MnCrIn$_{2}$O$_{6}$ (P1), substitutional S on the O site (site 4 of 6), 1 in 18 by PBEsol => M$_{tot}$ per cell 21 Bohr magnetons, largest atomic spin magnetic moment 3.418 Bohr magnetons
Ag$_{16}$Ca$_{6}$N (Im$\bar{3}$m), neutral C at an interstitial site, 46-atom cell by r2SCAN => electronic density of states near the Fermi level (within about 0.4 eV) 0.367 states/eV per atom
FeTaNbO6 (Cm) by MACE-MPA-0 (machine-learned potential) => Hill shear modulus 45.04 GPa, modulus of elasticity (Hill average) 118.2 GPa, ω$_{max}$(Γ) of the simulation cell 843.8 cm-1, FeNb$_{2}$O$_{6}$–FeTa$_{2}$O$_{6}$ mixing energy (C2/m endmembers as reference) -2.087 meV per atom, Poisson's ratio (Voigt–Reuss–Hill average) 0.312, polycrystalline longitudinal elastic wave velocity v$_{l}$ 5.229 km/s
Re$_{4}$YSi$_{2}$ (0 0 1) surface (P4$_{2}$/mnm), 10.3 Å film by SG4 (remark: doubtful: it includes the strain energy of another functional's geometry) => γ$_{surf}$ 3.11 J/m2
MnN (Fm-3m) by rev-vdW-DF2 (remark: not the ground state) => electronic density of states near the Fermi level (within about 0.4 eV) 0.637 states/eV per atom, spin polarization near the Fermi level -29.21 %, largest atomic spin magnetic moment 2.419 Bohr magnetons [experimental value: MnN (theta-MnN, tetragonally distorted NaCl type, I4/mmm): ordered moment 3.3 μB (for Mn, 300 K, neutron powder diffraction)]
NiCuSrP$_{2}$ (I$\bar{4}$m2), substitutional Zn on the Ni site, 1 in 5 by PBEsol+DMFT => highest long-lived on-site d-electron moment in the paramagnetic (PM) phase 0.057 Bohr magnetons, maximum equal-time d-shell moment 0.941 Bohr magnetons
InRh$_{2}$Ta$_{2}$ (1 0 1) surface (I4/mmm), 9.3 Å film by LDA (remark: doubtful: it includes the strain energy of another functional's geometry) => γ$_{surf}$ 2.70 J/m2
Hf6Ta2Si2GeC (C2) by PET-MAD-S 1.6 (machine-learned potential) => enthalpy of formation -0.52 eV atom⁻¹
TiSiNbGe$_{3}$ (1 0 0) surface (C2), 8.6 Å film by rev-vdW-DF2 => work function φ 4.40 eV
NbRh8 (I4/mmm), (001) surface, 3.8 Å film by HSE12s => calculated band gap E$_{g}$ 0.00 eV
CuBaGe$_{3}$, film with its surfaces parallel to the (100) planes, about 9 Å thick (on the ordered crystal's own axes), with Pt for the outermost Cu by HSE06 => calculated band gap E$_{g}$ 0.00 eV
BaIrP (Cmce), (001) surface, 11.5 Å film by PET-OMat-S (machine-learned potential) => γ$_{surf}$ 1.13 J/m2
PdSeS (P3m1) by vdW-DF-C09 => electronic density of states near the Fermi level (within about 0.4 eV) 0.372 states/eV per atom
Ta$_{2}$CaSrN$_{2}$O$_{4}$ (Pm) by MACE-MPA-0 (machine-learned potential) => bulk modulus 129 GPa
TiWCu (P4/nmm), (100) surface, 7.8 Å film by HSE06 => work function φ 3.82 eV
Al$_{3}$GaAs$_{3}$Sb (11$\bar{2}$0) surface (P3m1), 4.1 Å film by r2SCAN => VBM depth below vacuum 5.76 eV